Compound; Symmetry; Case; Theory; Volume [Å³ per atom]; measured
MgZnSe2; R-3m; -; DFT-LDA; 19; -
LaIn3; Pm-3m; -; DFT (PBEsol); 26; -
SnPtS2Se2; P3m1; -; SevenNet-l3i5+D3(BJ) (machine-learned potential); 21; -
Ag4PdNiSn2; Pm; -; SevenNet-l3i5 (machine-learned potential); 18; -
Mg4CdZnO6; P2/m; -; DFT-LDA; 10; -
HfZrTi2N4; C2/m; -; DFT (PBEsol); 10; -
Y6AlC2Pb; P4/mmm; -; PET-OMat-S (machine-learned potential); 23; -
Cd5S4Se; Imm2; +1.2% uniaxial strain along [001]; DFT (PBEsol); 25; -
Cr3Ge; Pm-3m; -2.25% biaxial strain in the (111) plane; DFT (PBEsol); 12; -
GeSi4; R3m; -2% uniaxial strain along [0001]; Tersoff (force field); 20; -
CoCu; P-6m2; -; PET-OMat-S (machine-learned potential); 11; -
NbSi3C4; P3m1; -; DFT (PBEsol); 11; -
InLi2F3; Immm; at 4.5 GPa; DFT (PBEsol); 11; -
Zr18Ni2Ge3Si; Pmmm; -; DFT (PBE); 20; -
ZrO2; P4_2/nmc; +2% uniaxial strain along [110]; DFT (PBEsol); 11; unstrained ZrO2 (P42/nmc): volume 11.13 Å³/atom (diffraction)
melilite-type Eu2MnSi2O7; -; -; PBE+U; 15; volume 14.25 Å³/atom (293 K, diffraction)